Simulation summary

compound & space group & case & theory & remark & top optical phonon [cm⁻¹] & lab value \\
\hline
orthorhombic aluminum oxide & Pnma & - & r2SCAN & without LO-TO splitting & 952 & Al2O3 (corundum, R-3c): highest zone-centre phonon = 751 cm⁻¹ (ceramic, Raman backscattering) \\
Ge3HfO8 & C2/m & - & r2SCAN & without LO-TO splitting & 836 & - \\
monoclinic PdNb$_2$S$_4$Se$_2$ & C2/m & +1% uniaxial strain along [010], other dimensions held & rVV10 & without LO-TO splitting & 354 & - \\
tetragonal CsSrH$_2$F & P4/mmm & - & r²SCAN+D3(BJ)-ATM & without LO-TO splitting & 1076 & - \\
orthorhombic Ba$_2$ScO$_3$ & Immm & +1.5% uniaxial strain along [001] & HSE06 & without LO-TO splitting & 459 & - \\
cubic RuCuP & F$\bar{4}$3m & - & SOGGA & without LO-TO splitting & 379 & - \\
orthorhombic Mg$_2$HfO$_4$ & Imma & - & PBEsol & without LO-TO splitting & 670 & - \\
cubic FrRbTiCl$_6$ & F$\bar{4}$3m & - & PBEsol & without LO-TO splitting & 326 & - \\
rhombohedral GeSn$_5$C$_2$ & R3m & - & PET-MAD-S 1.6 (machine-learned potential) & without LO-TO splitting & 649 & - \\
rhombohedral In$_3$Ga$_2$P$_5$ & R3m & - & r2SCAN & without LO-TO splitting & 375 & - \\
C15 TiCo$_2$ & - & +1.8% shear strain between [001] and [110] & r2SCAN & without LO-TO splitting & 384 & - \\
B19 TiPt & - & +1.12% shear strain between [100] and [010] & r2SCAN & without LO-TO splitting & 256 & - \\
In4GaPAs4 & Imm2 & -2.4% uniaxial strain along [010], other dimensions held & PET-OMat-S (machine-learned potential) & without LO-TO splitting & 307 & - \\
orthorhombic K$_2$Li$_4$AsSb & Pmm2 & - & r2SCAN & without LO-TO splitting & 437 & - \\
trigonal K$_3$NaMoWO$_8$ & P3m1 & - & MACE-MPA-0 (machine-learned potential) & without LO-TO splitting & 886 & - \\
Pb2Mg2STe2Se & Amm2 & - & PET-OMat-S (machine-learned potential) & without LO-TO splitting & 274 & - \\
tetragonal BaIr$_2$As$_2$ & I4/mmm & - & vdW-DF3-opt2 & without LO-TO splitting & 254 & - \\
cubic VFeCoAl & F$\bar{4}$3m & - & SevenNet-l3i5 (machine-learned potential) & without LO-TO splitting & 267 & - \\
tetragonal PbGe$_7$ & I$\bar{4}$2m & - & r2SCAN & without LO-TO splitting & 279 & - \\
tetragonal MgRhNi$_2$C & P4/mmm & - & PET-OMat-S (machine-learned potential) & without LO-TO splitting & 526 & - \\
trigonal TiV$_2$SiC$_4$ & P3m1 & on the lattice of TiMo2SiC4 & SevenNet-0 (machine-learned potential) & doubtful: it relaxed to a cell whose proportions differ from the given one's by over 8%; without LO-TO splitting & 633 & - \\
tetragonal SrAg$_2$PbS$_4$ & I$\bar{4}$2m & - & r2SCAN & without LO-TO splitting & 303 & - \\
triclinic Zn$_6$S$_2$Te$_3$Se & P1 & - & SevenNet-l3i5+D3(BJ) (machine-learned potential) & without LO-TO splitting & 298 & - \\
hexagonal Ti$_4$ZnInN$_2$ & P$\bar{6}$m2 & - & MACE-MPA-0 (machine-learned potential) & without LO-TO splitting & 499 & - \\
monoclinic Ti$_2$TaW$_5$ & C2/m & +4.5% biaxial strain in the (001) plane, other dimensions held & EAM (force field) & without LO-TO splitting & 257 & - \\
hexagonal Ti$_3$Pd$_3$GeSi$_2$ & P$\bar{6}$2m & - & PET-OMat-S (machine-learned potential) & without LO-TO splitting & 369 & - \\
trigonal InGeGaTe$_3$ & P3m1 & - & PBEsol & without LO-TO splitting & 141 & - \\
tetragonal CaIn$_3$Zn & I4mm & - & SevenNet-0 (machine-learned potential) & without LO-TO splitting & 180 & - \\
tetragonal CuAgHgSnS$_4$ & I$\bar{4}$ & +0.75% biaxial strain in the (001) plane & PBEsol & without LO-TO splitting & 326 & - \\
tetragonal Zn$_3$Al & I4/mmm & - & LDA & without LO-TO splitting & 247 & - \\
Ge2Y2S5 & P-3m1 & - & BEEF-vdW & without LO-TO splitting & 296 & - \\
KTiF5 & Immm & on the lattice of KZrF5 & r²SCAN+D3(BJ)-ATM & without LO-TO splitting & 649 & - \\